Simulation summary

According to r²SCAN+rVV10, the (110) Sr₄SnAs₄ surface in No. 218 has an E_vac − E_VBM of 3.2 eV.

At the r²SCAN+rVV10 level, NaTlBi in No. 62 shows a shear modulus of 6 GPa and a Young's modulus of 17 GPa.

At the r²SCAN+rVV10 level, the (211) A15 V₃Ir surface shows an electron work function of 4.4 eV.

At the r²SCAN level, Zr₂Co₃Ge₄ in No. 64 shows a volume of 14 Å^3/atom.

At the r²SCAN+U level, the (100) surface of Mn2V3O8 in C2/m shows an adsorption energy of atomic hydrogen on a surface anion of -0.40 eV.

According to r²SCAN+rVV10, BiTeO₄ in No. 9 has a total magnetic moment per atom of 0.0 μB/atom.

At the r²SCAN level, the (112) MnCo₂Ga₄ surface in No. 123 shows an electron work function of 4.6 eV.

According to r²SCAN, the (101) ScIrIn₅ surface in No. 123 has an electron work function of 3.6 eV.

At the the study of adsorption in BEEF-vdW (on RPBE's structures) level, the (11-1) surface of Li3Ni4CrO8 in C2/m shows a BEEF-vdW error estimate for E_ads(H) of 0.23 eV, a BEEF-vdW error estimate for E_ads(O) of 0.37 eV and a Bayesian error estimate (BEEF-vdW) for the difference in hydrogen and oxygen adsorption energies of 0.56 eV.

According to r²SCAN, Fe2CoAl4 in I4/mmm has a density of 4.90 g/cm3, an energy relative to competing phases of 122 meV/atom, a cohesive energy Ec of 4.27 eV atom⁻¹ and a density of states at the Fermi level of 0.47 per eV per atom.

At the r²SCAN level, SrSbF₅ in No. 57 shows a shear modulus of 21 GPa and a Young's modulus of 55 GPa.

At the HSE06+D3 level, Ca3CdO4 in Cmmm shows a computed direct band gap of 4.75 eV, a computed SOC-corrected band gap of 4.41 eV, a density of 4.71 g/cm3 and an energy relative to competing phases of 1 meV/atom.

According to r²SCAN, the (101) Fe₅Ga₃ surface in No. 42 has a surface energy γ of 1.5 J/m2.

According to r²SCAN+U, Cu₄Al₇SiO₁₆ in No. 10 (remark: the magnetic order is undecided) has a largest site-resolved magnetic moment of 0.58 μ_B, a μ_0M_s of 0.13 T, an absolute spin polarisation at the Fermi level of 100 % and a FM stabilisation energy against the most favourable competing order of 1 meV per magnetic atom.

According to r²SCAN+rVV10, CsBi₂Br₇ in No. 2 has a density of 5.15 g/cm3, an energy relative to competing phases of 0 meV/atom and a cohesive energy Ec of 2.72 eV atom⁻¹.

According to r²SCAN, Co8Cu in I4/mmm has a computed E_gap of 0.0 eV.

At the r²SCAN level, the (310) cubic NaWO₃ surface shows a surface energy γ of 1.2 J/m2.

According to HSE, TiSn₂O₄ in No. 135 has a computed E_gap of 2.0 eV. As measured, it has a band gap of 1.5 eV (powder, surface photovoltage spectroscopy).

At the r²SCAN level, the (31-1) surface of Pd16B3 in C2/c shows a surface energy γ of 1.7 J/m2.

According to RPBE, NiAgIn₄ in No. 125 (slab: large) (remark: +1.42 eV on another face) has a ΔE_H* − ΔE_CO* from RPBE of 1.09 eV.

According to r²SCAN, the (210) KBa₇W₈O₃₂ surface in No. 1 (remark: may be polar) has a surface energy γ of 0.5 J/m2.

At the r²SCAN level, the point defect V_{Hf} (q = 0) in Hf₃Ag₄Ga₄ in No. 71 (Hf-rich conditions) shows an E_f of 2.5 eV.

At the r²SCAN level, the (110) surface of SiO2 in Ibam shows a surface energy γ of 1.6 J/m2. Experiment gives SiO2 (phase not stated) a mean surface energy of 0.3 J/m².

At the r²SCAN level, rock-salt titanium carbide shows an E_form of -1.0 eV atom⁻¹. Measurements on it find a formation enthalpy of -44.1 kcal/mol (298 K, composition TiC0.996, corrected with newer TiO2 formation heat, combustion calorimetry).